First-principles data

1. LaCuTi2O6 (P4/mmm): CHGNet 0.3.0 (machine-learned potential) V/N 12 Å3/atom
2. ordered Mg0.5Zn0.5GeO3 (R3), +0.8% [0001] uniaxial strain: rigid-ion Morse (force field) V/N 10 Å3/atom
3. CoNi (P4/mmm), -0.75% biaxial strain parallel to (001): EAM (force field) V/N 11 Å3/atom
4. LaZn (Pm-3m): GGA-PBEsol V/N 25 Å3/atom; vs experiment: volume = 26.37 Å³/atom (diffraction)
5. SrMg2CO (P3m1), -2.4% biaxial strain parallel to (10-10): GGA-PBEsol V/N 15 Å3/atom
6. B20 ruthenium monosilicide, +0.75% biaxial strain parallel to (110): MACE-MPA-0 (machine-learned potential) V/N 13 Å3/atom
7. rhombohedral lead zirconium oxide (R3m): GGA-PBE V/N 15 Å3/atom; vs experiment: PbZrO3 (Pbam): volume = 14.25 Å³/atom (300 K, diffraction)
8. Ga3AlN4 (P3m1), at 20 GPa: GGA-PBEsol V/N 10 Å3/atom
9. CaMgHfGe2 (Cmmm), +2% biaxial strain parallel to (001): GGA-PBE V/N 22 Å3/atom
10. LiOsCa2O6 (Fm-3m): GGA-PBE V/N 11 Å3/atom
11. InGa2AlSb4 (Pmm2), -1% uniaxial strain along [100]: r2SCAN meta-GGA V/N 30 Å3/atom
12. filled skutterudite LaFe4P12, +0.5% biaxial strain parallel to (001): MACE-MPA-0 (machine-learned potential) V/N 14 Å3/atom; vs experiment: unstrained LaFe4P12 (Im-3): volume = 14.13 Å³/atom (diffraction)
13. W2ReO9 (Cmmm), -0.75% [100] uniaxial strain: PET-OMAD-S (machine-learned potential) V/N 14 Å3/atom
14. TiTaRu2 (Fm-3m): DFT-LDA V/N 14 Å3/atom
15. Ga3As2Sb (C222): GGA-PBEsol V/N 25 Å3/atom
16. Fe2Co3Pt7Mn2 (P4mm): GGA-PBEsol V/N 13 Å3/atom
17. CuIn5Se8 (F-43m): optB88-vdW V/N 27 Å3/atom
18. NbAs (niobium monoarsenide) (I41md): r2SCAN meta-GGA V/N 18 Å3/atom; vs experiment: volume = 17.39 Å³/atom (diffraction)
19. NaH2OCl (Cmcm): MACE-MPA-0+D3(BJ) (machine-learned potential) V/N 14 Å3/atom
20. PtNi3Ge4 (Pm): PET-OMat-S (machine-learned potential) V/N 15 Å3/atom
21. NaBiO2 (P4mm), at 7.5 gigapascals: GGA-PBE V/N 14 Å3/atom; vs experiment: NaBiO2 (C2/c) at ambient pressure: volume = 15.60 Å³/atom (diffraction)
22. hcp hafnium metal: PET-OMAD-S (machine-learned potential) V/N 22 Å3/atom; vs experiment: volume = 22.35 Å³/atom (diffraction)
23. CaAgCoAs2 (I-4m2): GGA-PBE V/N 19 Å3/atom
24. ordered In0.75Ga0.25As0.25Sb0.75 (Pmm2): PW91 V/N 34 Å3/atom
25. rock-salt SrSe (Fm-3m): GGA-PBE V/N 31 Å3/atom; vs experiment: volume = 30.23 Å³/atom (diffraction)
26. cubic PbTiO3 (Pm-3m), at 7.5 GPa: CHGNet 0.3.0 (machine-learned potential) V/N 12 Å3/atom; vs experiment: PbTiO3 (P4mm) at ambient pressure: volume = 12.62 Å³/atom (298 K, diffraction)
27. TiWO5 (I4mm): PET-MAD-S 1.6 (machine-learned potential) V/N 17 Å3/atom
28. IrCo (R-3m): PET-OMat-S (machine-learned potential) (remark: not the ground state) V/N 13 Å3/atom
29. CdSnS2 (R3m), +1.5% [1-100] uniaxial strain: PET-OMAD-S+D3(BJ) (machine-learned potential) V/N 25 Å3/atom
30. Pd3Ge (Fm-3m), at 15 GPa: MACE-MPA-0 (machine-learned potential) V/N 14 Å3/atom
31. ordered Mg0.2Hg0.8O (R3m): AM05 V/N 16 Å3/atom
32. ordered InP0.6As0.4 (R3m): GFN1-xTB (tight binding) V/N 27 Å3/atom